DFT results

Task: estimate the rev-vdW-DF2 result for the fcc titanium(110) surface (8.6 Å film).
Answer: work function 3.37 eV
When Ti (P63/mmc) is measured, the work function is 4.33 eV.